Calculated properties

When PdMg (Pm-3m) is measured, the volume is 15.78 Å³/atom (diffraction).
Q: What does PBEsol give for CsCl-type PdMg (Pm-3m)?
A: The volume per atom is 15.6 Å³ per atom.

Task: estimate the r²SCAN result for cubic SiSn (Fm-3m).
Answer: volume per atom 22.2 Å³ per atom

Q: What does PBE give for CdInAlO4 (Imma)?
A: The electron band mass is 0.22 m_0.

Q: What does PBE give for orthorhombic RuMoN2 (Pnnm) (remark: doubtful: the cells may differ in a second way, such as a distortion that only some of them made, so their differences needn't come from the stated change)?
A: The volume per atom is 9.9 Å³ per atom.

Q: What does MACE-MPA-0 (machine-learned potential) give for tetragonal Al2CoRh (P4/mmm) (-0.75% axial strain in the [100] direction) (remark: without LO-TO splitting)?
A: The ω_max(Γ) is 358 cm^-1.

Q: What does MACE-MPA-0 (machine-learned potential) give for hexagonal Mo3WN4 (P-6m2)?
A: The incompressibility is 429 GPa.

In experiments on MoN (phase not stated), the formation enthalpy is -70 kJ/mol.
Q: What does PET-MAD-S 1.6 (machine-learned potential) give for δ3-molybdenum mononitride?
A: The E_form is -0.54 eV atom⁻¹.

Experiment gives NaNO3 (R-3c) a highest zone-centre phonon of 1384 cm⁻¹ (powder, film, micro-Raman).
Task: estimate the PBE+D3 result for nitratine (NaNO3) (R-3c) (-3% biaxial strain in the (0001) plane) (remark: without LO-TO splitting).
Answer: ω_max(Γ) 1350 cm^-1

Measurements on Au (Fm-3m) find a bulk modulus of 173.2 GPa (300 K).
Q: What does PBE+D3 give for gold (Au)?
A: The incompressibility is 154 GPa.

Q: What does PBEsol give for SnGe2 (C2/m)?
A: The a-axis lattice constant is 13.95 angstrom, the cell length b is 4.218 angstrom, the c lattice constant is 5.983 angstrom, the calculated density is 5.504 g/cm^3, the mean nearest-neighbour (NN) spacing is 2.519 angstrom and the conventional-cell β is 115.1 °.

As measured, unstrained AlF3 (R-3c) has a band gap of 11.0 eV (approximate value).
Task: estimate the GW (G0W0 from PBE) result for cubic aluminum fluoride (AlF3) (Pm-3m) (ε_biax = -1% in the (001) plane).
Answer: calculated band-gap energy 12.55 eV

Task: estimate the PBE+D3(BJ) result for WSSe (P3m1) (+2.4% biaxial strain in the (0001) plane, other dimensions held).
Answer: reciprocal of the direction-averaged inverse hole effective mass 0.736 m_0, strain energy per atom 16.64 meV atom⁻¹ and direction-averaged in-plane stress σip (positive for tension) 5.918 GPa

Q: What does rev-vdW-DF2 give for trigonal MoTiSTe3 (P3m1) (-2.25% axial strain in the [0001] direction)?
A: The a-axis lattice constant is 3.553 angstrom, the c lattice constant is 13.20 angstrom, the calculated density is 6.430 g/cm^3, the mean nearest-neighbour (NN) spacing is 2.645 angstrom, the shortest center-to-vertex distance in the S coordination polyhedron is 2.420 angstrom and the maximum first-shell bond length around sulfur is 2.420 angstrom.

Q: What does PBEsol give for Ni3Au3Sn2 (Pm)?
A: The average Au-site bond length (12 nearest neighbors) is 2.869 angstrom.

Task: estimate the PBEsol+D3 result for cubic Zn4TeSe3 (P-43m) (at 2 gigapascals).
Answer: electron band mass 0.09 m_0

Task: estimate the PBE result for hexagonal NbTaC2 (P-6m2) (+1.6% biaxial (0001) strain at constant perpendicular cell length).
Answer: lowest zone-center optical phonon frequency (negative if imaginary) 196.1 cm^-1

Q: What does r2SCAN+D4 give for hexagonal GaInCu2O4 (P-6m2) (remark: doubtful)?
A: The reciprocal of the direction-averaged inverse hole effective mass is 3.159 m_0.

Q: What does PBE give for monoclinic Al4P3As (Cm) (ε_biax = +2.4% in the (001) plane)?
A: The strain energy per atom is 10.54 meV atom⁻¹ and the direction-averaged in-plane stress σip (positive for tension) is 3.240 GPa.

Q: What does WC give for a sheet of ZnCl2?
A: The electron affinity is 3.15 eV.

Task: estimate the LDA result for cubic CsSe2O6 (Fd-3m) (remark: doubtful: it includes the strain energy of another functional's geometry).
Answer: E_form -1.10 eV atom⁻¹

Task: estimate the PBE result for tetragonal TaTiPb2O6 (P4/mmm) (+0.5% axial strain in the [100] direction).
Answer: volume per atom 13.3 Å³ per atom

Task: estimate the PBE result for monoclinic Al5Cu4Ag (C2/m) (+2.4% axial strain in the [010] direction).
Answer: N(E) within ~0.2 eV of EF 0.225 states/eV per atom, strain energy per atom 3.488 meV atom⁻¹ and uniaxial normal stress (compression negative) 3.292 GPa

Q: What does r²SCAN give for cubic Laves phase Al2Sc (at 10 gigapascals)?
A: The volume per atom is 16.5 Å³ per atom.

Q: What does MACE-MPA-0 (machine-learned potential) give for rhombohedral V4ZrN5 (R-3m)?
A: The stiffness matrix element C44 is 119.8 GPa, the Voigt-Reuss-Hill Poisson ratio ν_VRH is 0.329, the polycrystalline longitudinal sound velocity is 7.522 km/s, the isotropic aggregate VS is 3.797 km/s and the Debye temperature from elastic constants is 602.7 K.

Q: What does r²SCAN give for monoclinic NiCo2RuSi8 (Cm) (under +4.5% shear between [001] and [010])?
A: The calculated band-gap energy is 0.00 eV.

Task: estimate the PET-OMat-S (machine-learned potential) result for L12 Pt3Ag.
Answer: GH 56.61 GPa, polycrystalline Young's modulus (Hill) 154.6 GPa, stiffness matrix element C11 235.1 GPa, stiffness matrix element C12 169.5 GPa and stiffness matrix element C44 81.62 GPa

Q: What does SevenNet-l3i5 (machine-learned potential) give for rhombohedral Zn4Mg3O7 (R3m) (ordered, space group R3m, 29% unlike pairs)?
A: The volume per atom is 12.3 Å³ per atom.

Task: estimate the GFN1-xTB (tight binding) result for a 2D form of MoWSe4.
Answer: reciprocal of the direction-averaged inverse hole effective mass 0.956 m_0

Q: What does LDA give for LaYSc2O6 (P-3m1) (+2% biaxial strain in the (10-10) plane)?
A: The electron band mass is 0.95 m_0.

Q: What does PET-OMat-S (machine-learned potential) give for Cs2MnFeS4 (Imm2) (remark: not the ground state)?
A: The E_form is -0.89 eV atom⁻¹.

Q: What does PBEsol give for trigonal Cd2SrAs2 (P-3m1) (ε_biax = +1.2% in the (0001) plane) (remark: without LO-TO splitting)?
A: The ω_max(Γ) is 162 cm^-1.

Measurements on BaO (NaCl type, Fm-3m) find a smallest direct gap of 3.98 eV (single crystal, 2 K, direct gap at X point).
Task: estimate the HSE06 result for tetragonal barium oxide (BaO) (P4/nmm).
Answer: calculated min. direct gap 4.968 eV